Crystal	Space group	System	experiment	Method	Remark	Result
SrAu4Sn	F-43m	-	-	HSE06 hybrid DFT	-	theoretical band gap Eg 0.0 eV
WRu5Al4	P4/mmm	under 5 GPa pressure	-	DFT (PBEsol)	-	cell volume per atom 13 A^3/atom
RhAl2Cu2	P4/m	-1.5% biaxial strain in the (001) plane	-	PET-MAD-S 1.6 (machine-learned potential)	doubtful: it relaxed to a cell whose proportions differ from the given one's by over 8%	cell volume per atom 13 A^3/atom
sulfur	P3221	biaxially strained by +4.5% in the (11-20) plane	unstrained S (Fddd): band gap = 2.6 eV (300 K)	B3LYP	-	theoretical band gap Eg 3.1 eV
KAg3CdC6N6	P312	biaxially strained by +1.5% in the (0001) plane	-	DFT (PBEsol)	-	hole effective mass (harmonic mean over directions) 0.870 m₀; strain energy per atom 0.094 meV per atom; average of the two in-plane principal stresses (tension taken as positive) 0.160 GPa
Rh2NiAg3	C2/m	-	-	DFT (PBEsol)	-	cell volume per atom 14 A^3/atom
AuCu3-type UPb3	-	-	ordered moment = 1.7 μB (AuCu3 type, for U, neutron diffraction or Mössbauer)	DFT (PBEsol)	-	density of states N(E) averaged over approximately EF ± 0.4 eV 1.984 states/eV per atom; G_VRH 25.61 GPa; Young's modulus (Voigt–Reuss–Hill average) 68.08 GPa; largest atomic spin magnetic moment 2.410 μB; VRH Poisson's ratio 0.329; longitudinal wave speed cL in a polycrystal 2.737 km s⁻¹
germanium monosulfide	P4/nmm	-	-	TASK	-	median photon energy hν for optical transitions 2.780 eV
In3S4	Fd-3m	-	-	MS2	-	density of states N(E) averaged over approximately EF ± 0.4 eV 0.327 states/eV per atom
Mg8S5Se2Te	P3m1	-	-	HSE06 hybrid DFT	-	crystal density 2.687 g cm⁻³; avg. NN distance rNN 2.489 angstrom; lattice constant a 4.117 angstrom; unit-cell parameter c 26.96 angstrom; average distance from the Mg site to its 4 nearest neighbors 2.527 angstrom
Pt3FeNi4	Pmm2	-	-	HSE06 hybrid DFT	-	theoretical band gap Eg 0.0 eV
VMo8	I4/mmm	+1.6% biaxial strain in the (001) plane	-	DFT-LDA	-	cell volume per atom 15 A^3/atom
AgTlS2	Amm2	-	-	r2SCAN meta-GGA	-	cell volume per atom 26 A^3/atom
MnCrB4	P6/mmm	-	-	DFT (PBEsol)	-	net spin moment 0.4 μB/atom
Ni3Au2CuSn2	Pm	-	-	DFT (PBEsol)	-	density of states N(E) averaged over approximately EF ± 0.2 eV 0.558 states/eV per atom
Ti3Ni3GeSi2	Imm2	keeping the Ti3Pt3GeSi2 lattice	-	r2SCAN meta-GGA	-	theoretical band gap Eg 0.6 eV
C18H16Cl2N4O2S2	P-1	-	-	r2SCAN+rVV10	-	formation energy from the elements -0.2 eV per atom
Cs2Zn3Cd5P2As4	Fmm2	-	-	TM	doubtful: it includes the strain energy of another functional's geometry	formation energy from the elements -0.2 eV per atom
Rh8Ga	I4/mmm	-	-	r2SCAN meta-GGA	-	cell volume per atom 14 A^3/atom
Sb4As2TeS3	Cm	-	-	TM	-	theoretical minimum direct energy gap 0.259 eV
Na6AsPS8	Pm	+2% [001] uniaxial strain	-	r2SCAN meta-GGA	-	strain energy per atom 0.664 meV per atom; uniaxial stress σ (positive in tension) 0.364 GPa
TiNiAl6	C2	-	-	r2SCAN meta-GGA	-	cell volume per atom 15 A^3/atom
rock-salt yttrium monosulfide	Fm-3m	-	volume = 20.65 Å³/atom (diffraction)	r2SCAN meta-GGA	-	cell volume per atom 21 A^3/atom
Sr2Zn3Ga4Pb	P-4m2	+1.6% [110] uniaxial strain	-	WC	-	density of states N(E) averaged over approximately EF ± 0.2 eV 0.337 states/eV per atom